Computed values

A (100) slab of Cu$_5$Ru (space group C2/m) (slab thickness = 3.8 Å) was studied in HSE06, where its calculated band gap equals 0.00 eV.
Sn$_{10}$CaSr$_5$ (space group Amm2) was studied in HISS, where its calculated band gap equals 0.00 eV.
A (110) slab of CoMn$_3$ (space group P4/mmm) (slab thickness = 3.9 Å) was studied in HSE12, where its calculated band gap equals 0.00 eV.
Within HSE06, a (110) slab of Al$_5$CuRu$_4$ (space group P4/mmm) (slab thickness = 8.5 Å) is found to have a calculated band gap of 0.00 eV.
Within rSCAN, ZrSr$_3$Ba$_3$O$_8$ (space group C2/m) is found to have a calculated band gap of 3.30 eV.
Within PBEsol, a (100) slab of dicalcium cuprate (space group Immm) (slab thickness = 9.7 Å) is found to have a calculated band gap of 0.00 eV. Measurements on bulk Ca2CuO3 (Immm) find a band gap of 1.7 eV (electron spectroscopy).
The (11-20) surface of CdAl4Sb4S (space group R3m) (4.3 Å film) was studied in PBEsol, where its calculated band gap equals 1.54 eV.
A (100) film of CoGe2 (about 7 Å thick, with Ni for the outermost Co) was studied in HSE06, where its calculated band gap equals 0.00 eV.
Sr$_3$Al$_3$SiGeNbO$_{14}$ (space group P3) was studied in HSE06, where its calculated band gap equals 5.61 eV.
The (110) surface of Sc2ZrCo3 (space group P4/mmm) (8.8 Å film) was studied in r²SCAN+rVV10, where its calculated band gap equals 0.00 eV.
PdCo$_3$Fe$_3$ (space group I4mm) was studied in PBEsol, where its calculated band gap equals 0.00 eV.
Within r²SCAN+SOC, a (010) slab of In$_5$ZnPd$_6$ (space group C2/m) (slab thickness = 6.8 Å) is found to have a calculated band gap of 0.00 eV.
Within PBEsol, a (10-10) film of Sc3Pt2Ga3 (about 12 Å thick (on the ordered crystal's own axes), with Pd for the outermost Pt) is found to have a calculated band gap of 0.00 eV.
Within HSE06, a (0001) slab of ZrSc$_3$ (space group P6$_3$/mmc) (slab thickness = 7.6 Å) is found to have a calculated band gap of 0.00 eV.
Zr$_2$MgAs$_2$ (space group P4/mbm) was studied in r²SCAN, where its calculated band gap equals 0.00 eV.
Within HSE06, AlCu$_2$Eu (space group C2/m) is found to have a calculated band gap of 0.00 eV.